At the PET-OMat-S (machine-learned potential) level, C6Si5Sn in No. 156 shows a compression modulus of 183 GPa.

According to GGA-PBEsol, As5GaIn5Sb in No. 156 has a compression modulus of 54 GPa.

At the PET-OMAD-S (machine-learned potential) level, C5HfNb2Ta2 in No. 8 shows a compression modulus of 279 GPa.

At the PET-OMAD-S (machine-learned potential) level, B2 RuSc in No. 221 shows a compression modulus of 141 GPa.

At the GFN1-xTB (tight binding) level, CGe3 in No. 186 shows a compression modulus of 95 GPa.

According to PET-OMat-S (machine-learned potential), AgCl2Na in No. 166 has a compression modulus of 32 GPa.

Measurements on Fe2Ni (alloy, Fm-3m) find a bulk modulus of 101.6 GPa (298 K, adiabatic). At the MACE-MPA-0 (machine-learned potential) level, Fe2Ni in No. 67 shows a compression modulus of 194 GPa.

At the PET-OMAD-S+D3(BJ) (machine-learned potential) level, HgSe2Zn in No. 156 (P3m1 order with 38% unlike pairs) shows a compression modulus of 60 GPa.

According to GGA-PBEsol, HgMgSeTe in No. 156 has a compression modulus of 43 GPa.

At the PET-OMat-S (machine-learned potential) level, CrMoRu6 in Pmm2 shows a compression modulus of 273 GPa.

In the lab, NiS (NiAs type, P63/mmc) shows a bulk modulus of 156 GPa (diamond-anvil powder XRD). At the PET-OMat-S (machine-learned potential) level, NiS in No. 225 shows a compression modulus of 119 GPa.

According to MACE-MPA-0 (machine-learned potential), C2HfO2Ta3 in No. 156 has a compression modulus of 220 GPa.

At the GFN1-xTB (tight binding) level, Bi2SeTe in No. 156 shows a compression modulus of 63 GPa.

At the SCAN level, Al4As3Sb in No. 215 shows a compression modulus of 71 GPa.

According to MEAM (force field), NiV2 in No. 225 has a compression modulus of 148 GPa.

At the PET-MAD-S 1.6 (machine-learned potential) level, GeSi in No. 164 (on the lattice of SiSn) shows a compression modulus of 27 GPa.